Computed values

iron tungsten chloride (FeWCl6) in Cc, no. 9 / r2SCAN+rVV10 / crystallographic density Dx 4.20 g/cm3 / energy above the convex hull of competing phases 16 meV/atom / cohesive energy 3.77 eV atom⁻¹
trinickel disulfide in P2_1/m, no. 11 / r²SCAN / crystallographic density Dx 5.59 g/cm3 / energy above the convex hull of competing phases 147 meV/atom / N(EF) 0.54 per eV per atom [experiment: Ni3S2 (heazlewoodite, R32): density = 5.87 g/cm³ (calculated from X-ray cell)]
LiBeBO3 in P21 / r²SCAN / formation energy per atom -2.65 eV atom⁻¹
SrLaZn2Sn2 intermetallic in P-3m1, no. 164 / r²SCAN / formation energy per atom -0.68 eV atom⁻¹
Ti2V intermetallic in P6_3/mmc, no. 194 / PBEsol / net spin moment 0.00 μB per atom
wurtzite ZnTe in P63mc / HSE06 / calculated Eg (direct) 2.35 eV [experiment: ZnTe (P63mc): band gap = 2.3 eV (nanostructure, micro-photoluminescence of single nanowires at room temperature)]
CeIrPtB2 in Fdd2 / PBE / formation energy per atom -0.62 eV atom⁻¹
cobalt rhodium phosphide (CoRhP) in Pnma, no. 62 / PBE / formation energy per atom -0.62 eV atom⁻¹
Eu2Pd5Au in P4/mmm / r2SCAN+U, with Eu²⁺ and U = 5 eV / lowest empty 4f level in r2SCAN+U 9.4 eV / position of the highest occupied 4f level (r2SCAN+U) -0.5 eV
lithium manganese oxide in Pm, no. 6 / r2SCAN+U / average volume per atom 9.7 Å3/atom [experiment: LiMn2O4 (Fd-3m): volume = 10.02 Å³/atom (diffraction)]
rubidium cobalt vanadium chloride (Rb2CoVCl6) in Pnnm, no. 58 / r²SCAN / calculated Eg (direct) 0.45 eV
sodium silver chloride (Na5Ag2Cl7) in I4/mmm, no. 139 / r2SCAN+rVV10 / net spin moment 0.00 μB per atom
protactinium osmium selenide (PaOsSe4) in P2/m, no. 10 / r2SCAN+rVV10 / net spin moment 0.00 μB per atom
TiV2Mn2 in P4/nmm / r²SCAN / site magnetic moment (max.) 2.61 μB / volume magnetization μ0M 0.00 T / magnitude of the spin polarization at the Fermi level 0.0 %
thallium iron sulfide (TlFe3S3) in P-3, no. 147 / r2SCAN+rVV10 / calculated energy gap 0.31 eV
BeP2O6 in P43212 / PBE0 / average volume per atom 12.3 Å3/atom [experiment: BeP2O6 (P21/c): volume = 11.51 Å³/atom (diffraction)]